Computed values

When BaLa2ZnO5 (space group I4/mcm) is calculated with r2SCANh (remark: of the electrons alone, at long wavelengths), the refractive index n is 2.05 and the optical anisotropy Δn is 0.0249.
When orthorhombic Sb2Se3 (space group Pnma) is calculated with DFT (LDA) (remark: of the electrons alone, at long wavelengths), the refractive index n is 4.86 and the optical anisotropy Δn is 1.16. Measurements on it find a refractive index of 4.939 (at 800 nm, crystalline state, ellipsometry).
When chalcopyrite CuGaS2 (space group I-42d) is calculated with r2SCAN+D3 (remark: of the electrons alone, at long wavelengths), the refractive index n is 2.72 and the optical anisotropy Δn is 0.00901. In the lab, it shows a refractive index of 2.67 (chalcopyrite) and a size of the birefringence of 0.0057 (ne < no).
When Ca4PrO(BO3)3 (space group Cm) is calculated with BLYP (remark: of the electrons alone, at long wavelengths), the refractive index n is 1.77 and the optical anisotropy Δn is 0.0399.
When BaSi2O5 (space group Pnma) is calculated with DFT-r2SCAN (remark: of the electrons alone, at long wavelengths), the refractive index n is 1.62 and the optical anisotropy Δn is 0.0281. Experimentally, it has a refractive index of 1.617 (sanbornite (β, orthorhombic), at 589 nm, single value for biaxial crystal).
When BaTm2CuO5 (space group Pnma) is calculated with B3LYP (remark: of the electrons alone, at long wavelengths), the refractive index n is 2.05 and the optical anisotropy Δn is 0.0730.
We ran DFT (LDA) on rock-salt KBr (remark: of the electrons alone, at long wavelengths) and found that its refractive index n is 1.66 and its optical anisotropy Δn is 0.000. As measured, it has a refractive index of 1.5599 (at 589.3 nm, 293 K).
When ilmenite NiTiO3 (space group R-3) (on the r2SCAN+U structure) is calculated with r2SCAN+U with independent particles and HSE06's gap, at long wavelengths, the refractive index n is 2.24 and the optical anisotropy Δn is 0.124.
We ran HSEsol on rock-salt BaS (remark: of the electrons alone, at long wavelengths) and found that its refractive index n is 2.10 and its optical anisotropy Δn is 0.000. Experiment gives it a refractive index of 2.155 (B1, rock salt, at 589 nm).
When o-TbMnO3 is calculated with PBE0 (remark: of the electrons alone, at long wavelengths), the refractive index n is 2.18 and the optical anisotropy Δn is 0.0854.
When Na2WO4 (space group Fd-3m) is calculated with DFT (LDA) (remark: of the electrons alone, at long wavelengths), the refractive index n is 1.72 and the optical anisotropy Δn is 0.000. In experiments on it, the refractive index is 1.679 (powder, at 589 nm, grain immersion).
When Ag2Mo2O7 (space group P-1) is calculated with DFT-r2SCAN (remark: of the electrons alone, at long wavelengths), the refractive index n is 2.34 and the optical anisotropy Δn is 0.243.
We ran RPBE on YVO4 (space group I4_1/amd) (remark: of the electrons alone, at long wavelengths) and found that its refractive index n is 2.03 and its optical anisotropy Δn is 0.216. In experiments on it, the refractive index is 1.97 (at 800 nm) and the size of the birefringence is 0.2225 (single crystal, at 633 nm, 298 K).
We ran DFT-HSE06 on trirutile CoTa2O6 (on the r2SCAN+U structure) (remark: on the structure from r²SCAN+U, of the electrons alone, at long wavelengths) and found that its refractive index n is 2.19 and its optical anisotropy Δn is 0.0802.
When cubic perovskite SrTiO3 is calculated with DFT-PBEsol (remark: of the electrons alone, at long wavelengths), the refractive index n is 2.51 and the optical anisotropy Δn is 0.000. Experimentally, SrTiO3 (Pm-3m) has a refractive index of 2.38 (cubic, at 656.3 nm). Experimentally, SrTiO3 (phase not stated) has a size of the birefringence of 0.001 (single crystal, 99% 18O-substituted, ferroelectric, approximate low-temperature maximum, zero field, rotating analyzer).
We ran DFT (LDA) on MgNb2O6 (space group Pbcn) (remark: of the electrons alone, at long wavelengths) and found that its refractive index n is 2.23 and its optical anisotropy Δn is 0.223.